Simulation summary

Q: What does LDA give for In<sub>2</sub>TlP<sub>3</sub> in No. 119?
A: The cell volume per atom is 25 Å^3/atom.

Q: What does PET-OMat-S (machine-learned potential) give for Al<sub>2</sub>Pt<sub>4</sub>NbTi in No. 123?
A: The cell volume per atom is 16 Å^3/atom.

Q: What does PBEsol give for TaNbC2 in P-6m2 (+2% uniaxial strain along [11-20])?
A: The cell volume per atom is 13 Å^3/atom.

Q: What does SevenNet-0 (machine-learned potential) give for MnNaAsO<sub>4</sub> in No. 62 (remark: not the ground state)?
A: The cell volume per atom is 13 Å^3/atom.
Experimentally, it has a volume of 12.76 Å³/atom (diffraction).